DFT-HSE06 predicts that a two-dimensional crystal of GeSe has a calculated E$_{g}$ (direct) of 1.566 eV.
GFN1-xTB (tight binding) gives LiMo$_{3}$S$_{6}$ (P-3m1) a density of states N(E) averaged over approximately E$_{F}$ ± 0.2 eV of 0.671 states/eV per atom.
DFT-r2SCAN gives AlAs (Fm-3m) (same cell size and shape as AlP) a density of states N(E) averaged over approximately E$_{F}$ ± 0.2 eV of 0.286 states/eV per atom and an average band velocity magnitude at E$_{F}$ of 7.580 10⁵ m/s.
DFT-PBEsol gives WO3 (Pm-3m) (+2.4% biaxial strain in the (001) plane, other dimensions held) a lowest optical-branch frequency at the BZ center (negative for an imaginary mode) of -365.4 1/cm.
AM05 predicts that MnFe$_{3}$ (P2/m) (remark: doubtful: it includes the strain energy of another functional's geometry) has an E$_{form}$ of 0.1 eV/atom.
AM05 predicts that ScPb$_{2}$NbO$_{6}$ (Pmm2) (remark: doubtful) has an electron band mass of 0.93 m_0.
SevenNet-l3i5 (machine-learned potential) predicts that ScTaSiGe (Pmc2$_{1}$) has a G$_{H}$ of 52.39 GPa and an isotropic Young's modulus in the Voigt–Reuss–Hill (VRH) scheme of 140.7 GPa.
rVV10 gives ordered W$_{0.5}$Mo$_{0.5}$Te$_{2}$ (P-6m2) a bulk modulus B of 40 GPa.
r²SCAN+D3(BJ) predicts that YPaO4 (I41/amd) has an electron band mass of 2.07 m_0.
EAM (force field) gives WPt (R-3m) an atomic volume of 16 Å3/atom.
GFN1-xTB (tight binding) predicts that Si4GeSn3 (P2) (+2.25% shear strain between [001] and [010]) has an elastic strain energy of 0.588 meV atom⁻¹ and a shear stress σ$_{s}$ of 0.367 GPa.
DFT-PBEsol predicts that InAl$_{2}$As$_{3}$ (P3m1) has an atomic volume of 25 Å3/atom.
PET-OMAD-S (machine-learned potential) gives ZrMoO4 (P21) (remark: without LO-TO splitting) a highest Γ-point phonon frequency of 690 1/cm.
DFT-PBE predicts that Ti$_{3}$NbCo$_{8}$ (R3m) (+3% (11-20) biaxial strain) has a density of states N(E) averaged over approximately E$_{F}$ ± 0.4 eV of 1.525 states/eV per atom.
TPSS gives TaV$_{3}$C$_{4}$ (Cmmm) (remark: doubtful: it includes the strain energy of another functional's geometry) an E$_{form}$ of -0.6 eV/atom.
Measurements on unstrained ScN (Fm-3m) find a volume of 10.94 Å³/atom (diffraction). optB88-vdW predicts that ScN (P6$_{3}$/mmc) (-1.5% (0001) biaxial strain) has an atomic volume of 13 Å3/atom.
DFT-r2SCAN predicts that ordered Na$_{0.75}$Li$_{0.25}$Br$_{0.25}$Cl$_{0.75}$ (Ima2) (remark: doubtful: it includes the strain energy of another functional's geometry) has an energy relative to the ordered R3m structure of 0.833 meV atom⁻¹.
GLLB-SC gives ordered Ge$_{0.5}$Si$_{0.5}$O$_{2}$ (C222$_{1}$) (uniaxial strain ∥ [001]: -1%) a calculated E$_{g}$ (direct) of 7.692 eV.
DFT (LDA) predicts that NbSnSi4Ge6 (C222) (remark: doubtful) has a density of states N(E) averaged over approximately E$_{F}$ ± 0.4 eV of 0.307 states/eV per atom.
HSE06@PBE predicts that cubic perovskite KCdF$_{3}$ has a calculated band gap E$_{g}$ of 4.9 eV.
EAM (force field) gives PtAg$_{3}$ (Pm-3m) an atomic volume of 16 Å3/atom.
DFT-r2SCAN gives LiTaO3 (R-3c) (+4.5% biaxial strain in the (0001) plane, other dimensions held) a m$_{h}$* (harmonic average over directions) of 2.305 m_0 and a mean biaxial stress (tension positive) of 12.98 GPa.
DFT (LDA) predicts that ordered Sn$_{0.75}$Si$_{1.25}$GeC (P3m1) has an atomic volume of 17 Å3/atom.
DFT-PBE predicts that Sc2La (Fd-3m) (remark: without LO-TO splitting) has a highest Γ-point phonon frequency of 153 1/cm.